Q: What does DFT-r2SCAN give for TaGa [Cmcm]?
A: The formation energy per atom is -0.3 eV per atom.

Q: What does rev-vdW-DF2 give for chalcopyrite silver gallium ditelluride (+3% biaxial strain in the (110) plane)?
A: The mean atomic volume is 33 Å³/atom.
Experiment gives unstrained AgGaTe2 (I-42d) a volume of 29.51 Å³/atom (diffraction).

Q: What does DFT-PBEsol give for SrCdCu4O6 [No. 25]?
A: The mean atomic volume is 12 Å³/atom.

Q: What does DFT-r2SCAN give for FrCsAgInCl6 [F-43m]?
A: The lowest optical phonon frequency at Γ (imaginary shown as negative) is 44.20 cm⁻¹, the mean electronic dielectric constant ε_∞ is 3.408, the polarization-averaged long-wavelength refractive index is 1.846 and the n_e − n_o is 0.000.